WZrC2 [P-6] was studied in PBEsol, where its theoretical band gap Eg equals 0.00 eV. orthorhombic AuRu [Fddd, No. 70] was studied in r²SCAN, where its average DOS within approximately ±0.4 eV of the Fermi level equals 1.038 states/eV per atom and its highest phonon frequency at q = 0 for the cell used in the calculation equals 210.1 1/cm. Within PBEsol, triclinic Ag2BaGeSSe3 [P1, No. 1] (remark: without LO-TO splitting) is found to have an ω_max(Γ) of 361 1/cm. tetragonal ZnLiCsTe2 [I-4m2, No. 119] was studied in WC (remark: without LO-TO splitting), where its ω_max(Γ) equals 338 1/cm. rhombohedral Sn3Pb5 [R3m, No. 160] was studied in r²SCAN, where its formation energy equals 0.13 eV/atom. Within r²SCAN+rVV10, trigonal germanium(II) iodide [P3m1, No. 156] (remark: without LO-TO splitting) is found to have an ω_max(Γ) of 188 1/cm. Within MACE-MPA-0 (machine-learned potential), monoclinic PdNaCsO2 [C2/m, No. 12] (remark: without LO-TO splitting) is found to have an ω_max(Γ) of 489 1/cm. Within PBEsol, tetragonal Bi3O4Cl [P4/mmm, No. 123] is found to have a mean atomic volume of 17.1 Å³/atom. In the lab, Bi3O4Cl (C2/c) shows a volume of 18.66 Å³/atom (293 K, diffraction).